Computed values

19H-SiC was studied in HSE06@PBE, where its theoretical band gap equals 2.91 eV. As measured, SiC (4H, P63mc) has a band gap of 3.3 eV (indirect).
Within DFT (PBE), Ga2AlAs3 (P-4m2) (22% unlike-species pairs, P-4m2 ordering) is found to have a theoretical band gap of 0.83 eV.
KYS2 (R-3m) (+3% uniaxial strain along [1-100]) was studied in HSE06@PBE, where its theoretical band gap equals 3.43 eV. In experiments on KYS2 (R-3m), the band gap is 4.01 eV (doped, band edge in photoluminescence excitation).
Within DFT (r2SCAN), RuAg (P-6m2) is found to have a theoretical band gap of 0.00 eV.
Within HSE06@PBE, In3GaP4 (Cm) is found to have a theoretical band gap of 1.15 eV. In the lab, In0.75Ga0.25P (P63mc) shows a band gap of 1.6 eV (nanostructure, 10 K, photoluminescence assigned to band-to-band emission).
Mn4NiZn5 (Cmmm) (+2% equibiaxial strain in (001)) was studied in DFT (PBEsol), where its theoretical band gap equals 0.00 eV.
Within hybrid DFT (HSE06), a 2D form of AlI3 (strained +1% along both in-plane axes) (remark: doubtful: the step to a band edge, which was taken from another method's bands, may not hold here) is found to have a theoretical band gap of 3.44 eV.
Within r2SCAN0, In6P3As2Sb (P-4m2) (under +4.5% shear between [100] and [001]) is found to have a theoretical band gap of 1.44 eV.